Task: estimate the GW (G0W0@r2SCAN) result for CuNiGe3O8 (Cm) (-2.25% biaxial strain in the (100) plane) (remark: doubtful).
Answer: computed E_gap 3.74 eV

Q: What does DFT-PBEsol give for MgBeSn2P2As2 (P1) (+2% biaxial strain in the (001) plane)?
A: The computed E_gap is 0.64 eV.

Task: estimate the DFT-HSE06 result for MoTaCN (P31m).
Answer: computed E_gap 0.00 eV

Task: estimate the DFT (LDA) result for TcNiPdSe6 (P312).
Answer: computed E_gap 0.00 eV

Task: estimate the r2SCAN-L result for ZrTa3Nb4 (P4/mmm).
Answer: computed E_gap 0.00 eV

Experiment gives ScNbO4 (P2/c) a band gap of 4.8 eV (monoclinic wolframite-type, powder, UV-vis diffuse reflectance).
Q: What does HISS give for wolframite-type ScNbO4 (P2/c)?
A: The computed E_gap is 6.09 eV.

In the lab, YTaN2O (alloy, Pnma) shows a band gap of 2.1 eV (diffuse reflectance).
Task: estimate the DFT-HSE06 result for YTaN2O (Pmc21).
Answer: computed E_gap 2.48 eV

Q: What does DFT-HSE06 give for SnGe4Se2Te3 (Cm) (remark: doubtful)?
A: The computed E_gap is 0.27 eV.

Experiment gives LaH2 (Fm-3m) a band gap of 0 eV (metallic, no gap).
Q: What does DFT-HSE06 give for fluorite-type LaH2 (Fm-3m)?
A: The computed E_gap is 0.00 eV.

In experiments on Al0.8In0.2N (alloy, P63mc), the band gap is 4.44 eV (film, in the basal plane, 300 K, spectroscopic ellipsometry).
Task: estimate the DFT-r2SCAN result for InAl4N5 (Imm2).
Answer: computed E_gap 2.66 eV

Q: What does DFT-HSE06 give for InAu2Bi (Pm) (at 8 GPa) (remark: doubtful: it relaxed to a cell whose proportions differ from the given one's by over 8%)?
A: The computed E_gap is 0.00 eV.

Q: What does TPSS give for Sc2NbZn (P4/mmm)?
A: The computed E_gap is 0.00 eV.

Measurements on unstrained TiO2 (phase not stated) find a band gap of 3.03 eV (0 K).
Task: estimate the HISS result for TiO2 (Pna2_1) (+2% uniaxial strain along [010]).
Answer: computed E_gap 5.73 eV

Task: estimate the DFT-r2SCAN result for HgZn3S2Se2 (Pm) (+1% uniaxial strain along [100]).
Answer: computed E_gap 1.20 eV

Task: estimate the HISS result for Zr3Cu4Ga2 (P-62m).
Answer: computed E_gap 0.00 eV

Task: estimate the HISS result for RbAu3Si (R3m) (+1.5% biaxial strain in the (11-20) plane, other dimensions held).
Answer: computed E_gap 0.30 eV

Q: What does DFT-HSE06 give for InB3AsPSb2 (P1)?
A: The computed E_gap is 0.60 eV.

Experiment gives Cr3Ge (Pm-3n) a band gap of 0 eV (A15, a metal, no gap).
Q: What does PBEsol+SOC give for A15 Cr3Ge?
A: The computed E_gap is 0.00 eV.

Q: What does DFT-HSE06 give for CdZrZn2 (P4/mmm)?
A: The computed E_gap is 0.00 eV.

Q: What does DFT-HSE06 give for SnPbSi2CGe3 (Cm)?
A: The computed E_gap is 0.00 eV.

Task: estimate the DFT-PBEsol result for NiLi3 (P4/mmm).
Answer: computed E_gap 0.00 eV

Measurements on CoPS (pyrite-type derivative, tetragonal) find a band gap of 0.4 eV (298 K).
Task: estimate the DFT (LDA) result for pyrite-type CoPS.
Answer: computed E_gap 1.10 eV

Q: What does DFT-PBEsol give for Ni2Co3 (I4/mmm)?
A: The computed E_gap is 0.00 eV.

Task: estimate the HISS result for CaCo2SiPb (I4mm).
Answer: computed E_gap 0.00 eV

Q: What does GW (G0W0@HSE06) give for Cs2NaInH6 (Fm-3m) (at 3 GPa)?
A: The computed E_gap is 3.58 eV.

Experiment gives unstrained Ti2S (Pnnm) a band gap of 0 eV (metallic, no gap).
Task: estimate the DFT-PBEsol result for Ti2S (P-3m1) (on the lattice of Zr2S).
Answer: computed E_gap 0.00 eV

When unstrained BaAg2SiSe4 (tetragonal, I-42m) is measured, the band gap is 1.83 eV.
Q: What does DFT-r2SCAN give for BaAg2SiSe4 (I-42m) (+0.5% biaxial strain in the (001) plane)?
A: The computed E_gap is 0.69 eV.

Task: estimate the DFT-PBEsol result for Mo2RuNi (P4/mmm).
Answer: computed E_gap 0.00 eV

In the lab, BeS (F-43m) shows a band gap of 5.5 eV.
Q: What does DFT-HSE06 give for BeS (P42/mnm)?
A: The computed E_gap is 4.34 eV.

Q: What does mBEEF give for La2ScSn2 (Immm)?
A: The computed E_gap is 0.00 eV.

Q: What does DFT-HSE06 give for Cs2CuAuI6 (I4/mmm)?
A: The computed E_gap is 1.57 eV.

Q: What does DFT-HSE06 give for MgCd3O4 (P-43m) (+1.5% uniaxial strain along [110], other dimensions held)?
A: The computed E_gap is 1.79 eV.